## Zr₂CSe MAX phase (P6₃/mmc)
TPSS results
remark: doubtful: it includes the strain energy of another functional's geometry
energy of formation: -1.38 eV/atom

## SiO₂ (P6₅22)
PBE results
energy of formation: -2.72 eV/atom
experimental value: SiO2 (α-quartz): formation enthalpy -910.7 kJ/mol (298 K, assessed for consistency with phase equilibria)

## AlYN₂ (P4/mmm)
PBE results
energy of formation: -1.25 eV/atom

## Zr₃S₄Se₂ (P3m1)
SCAN results
remark: doubtful: it includes the strain energy of another functional's geometry
energy of formation: -1.71 eV/atom

## ordered GaTe₀.₅Se₀.₅ (R3m)
PBE+D3(BJ) results
energy of formation: -0.42 eV/atom

## RuGa₂ (P4/mmm)
PBE results
energy of formation: -0.29 eV/atom
experimental value: RuGa2 (Fddd): formation enthalpy -0.4249 eV/atom (powder, high-temperature direct synthesis calorimetry)

## MnLa₃Br₃ (Pm3̄m)
PBEsol results
remark: not the ground state; doubtful: it includes the strain energy of another functional's geometry
energy of formation: -1.12 eV/atom

## SnPb₄Se₅ (I4/mmm)
WC results
remark: doubtful: it includes the strain energy of another functional's geometry
energy of formation: -0.58 eV/atom

## Al₄CuNiIr₂ (Cmmm)
LDA results
energy of formation: -0.70 eV/atom

## ordered YSc₂.₅Ga₀.₅N₄ (C222)
optB86b-vdW results
energy of formation: -1.77 eV/atom

## SnCdS₂ (P4mm)
rev-vdW-DF2 results
energy of formation: -0.37 eV/atom

## ZrCo₆SiGe₅ (P6̄m2)
PBEsol results
energy of formation: -0.46 eV/atom

## ErCo8Al3 (P3m1)
PBE results
energy of formation: -0.21 eV/atom

## PbCd₃S₄ (Amm2)
PBEsol results
energy of formation: -0.50 eV/atom

## AuLiO (I4/mmm)
r²SCAN+D3(BJ)-ATM results
energy of formation: -1.09 eV/atom

## VTaSe₅ (I4mm)
TPSS results
remark: doubtful: it includes the strain energy of another functional's geometry
energy of formation: -0.21 eV/atom

## Mn3TeO6 (R-3)
PBE+U results
energy of formation: -1.92 eV/atom

## ReSnS₂Se₂ (P3m1)
PET-OMAD-S (machine-learned potential) results
remark: doubtful: it includes the strain energy of another functional's geometry
energy of formation: -0.11 eV/atom

## TiK₄Se₄ (P4̄3m)
PBEsol results
energy of formation: -1.16 eV/atom

## ordered Hf₀.₅Ti₀.₅Se₂ (Cmmm)
MACE-MPA-0 (machine-learned potential) results
energy of formation: -1.07 eV/atom

## LaSc4InN6 (C2/m)
rSCAN results
remark: doubtful: it includes the strain energy of another functional's geometry
energy of formation: -1.62 eV/atom

## In₃BN₄ (P3m1)
PET-OMat-S (machine-learned potential) results
energy of formation: 0.20 eV/atom

## ordered In₀.₇₅Ga₀.₂₅Se (P3m1)
MACE-MPA-0+D3(BJ) (machine-learned potential) results
energy of formation: -0.51 eV/atom

## 6R-CaSi₂
r2SCAN results
energy of formation: -0.43 eV/atom
experimental value: formation enthalpy -151 kJ/mol, or -0.522 eV/atom (C12, 298 K)